When kamiokite (Fe<sub>2</sub>Mo<sub>3</sub>O<sub>8</sub>) is calculated with BLYP, the lattice constant a is 5.883 Å and the lattice constant c is 10.062 Å. Measurements on it find a = 5.78, c = 10.061 Å (hexagonal polar, 275 K, neutron powder diffraction).
We ran B3LYP on monoclinic H1 I3 O9 Sr1 (P2<sub>1</sub>/c, #14) and found that its lattice constant a is 7.266 Å, its lattice constant b is 16.639 Å, its lattice constant c is 7.588 Å and its cell angle β is 91.65 degrees.